First-principles data

PBEsol run on Cs₃SbO₄ in No. 44 finished: me* = 0.42 m_e
r2SCAN-L run on WTa₂S₄Se₂ in No. 187, -1.5% (0001) biaxial strain finished: density of states within about 0.2 eV of the Fermi energy = 0.578 states/eV per atom
r2SCAN run on Hf₂Ti₂In in No. 47, +2% (001) biaxial strain finished: longest Hf–X distance (X = first-shell neighbor) = 3.271 Å, out-of-plane strain ε⊥ for the (001) orientation = -1.846 %
PBEsol run on Pb₂CaB₂Se₆ in No. 12 finished: theoretical band gap = 0.4 eV
HSE06 run on SrB2S4 in R-3 finished: theoretical band gap = 4.0 eV
MS-PBEl run on NbRu₄Al in No. 216 finished: density of states within about 0.2 eV of the Fermi energy = 1.067 states/eV per atom
PBEsol run on Ca₂Ag in No. 189 finished: formation energy from the elements = -0.2 eV per atom
PET-OMat-S (machine-learned potential) run on Cu₇Pd₂ in No. 162 finished: polycrystalline shear modulus in the Voigt-Reuss-Hill approximation = 50.37 GPa, Young's modulus (Voigt–Reuss–Hill average) = 135.8 GPa, second-order elastic constant C11 = 228.1 GPa, second-order elastic constant C12 = 115.7 GPa, second-order elastic constant C13 = 99.96 GPa, second-order elastic constant C33 = 252.5 GPa
PBEsol run on Ir₇Sn in No. 225 finished: bulk elastic modulus = 337 GPa
DD-RSH-CAM run on C14H18Au2Cl4N2 in C2/m, -0.75% biaxial strain in the (001) plane finished: theoretical band gap = 3.9 eV
HSE06 run on SrPtF6 in Fm-3m finished: lattice parameter a = 8.676 Å, ρ_calc = 4.034 g/cm^3, mean nearest-neighbour (NN) spacing = 1.992 Å, minimum first-shell distance around Sr = 2.405 Å, longest Sr–X distance (X = first-shell neighbor) = 2.405 Å
HSE06 run on MgCdSSe in No. 160, uniaxial strain ∥ [0001]: +0.75% finished: V/N = 26 Å3/atom
PBE+U run on Na₅TlFeO₄ in No. 9 finished: maximum local spin moment = 3.650 μB
r2SCAN run on BaRh₃Sn₂ in No. 191, -1% (112̄0) biaxial strain finished: V/N = 21 Å3/atom
HSE06 run on CuSnGeO₅ in No. 15 finished: theoretical band gap = 3.4 eV
vdW-DF-cx run on ordered MoSe₀.₂₅Te₁.₇₅ in No. 6 finished: hole effective mass (harmonic mean over directions) = 1.678 m_e
r2SCAN run on V₂ZrPd₄Ge₂Si₂ in No. 71, keeping the Hf₂ZrPd₄Ge₂Si₂ lattice finished: density of states within about 0.4 eV of the Fermi energy = 0.623 states/eV per atom
r2SCAN run on TaF₃Cl in No. 221, keeping the VF₃Cl lattice finished: theoretical band gap = 0.0 eV
MACE-MPA-0 (machine-learned potential) run on Hg₂Zn₃S₂Te₃ in No. 160 finished: formation energy from the elements = -0.4 eV per atom
PBEsol run on CoAg₂AuIn₂ in No. 115 finished: V/N = 18 Å3/atom
MS-B86bl run on Cs₂CrBr₆ in No. 225, uniaxial strain ∥ [110]: +2% finished: net spin moment = 0.3 μB/atom
HISS run on ScGe₂ (scandium digermanide) in No. 63 finished: theoretical band gap = 0.0 eV [experimental value: band gap 0 eV (a metal, no gap)]
PBEsol run on WTiCrC₃ in No. 187, P6̄m2 site ordering, fraction of unlike pairs = 0% finished: V/N = 10 Å3/atom
PBEsol run on thiospinel NiRh₂S₄ finished: formation energy from the elements = -0.6 eV per atom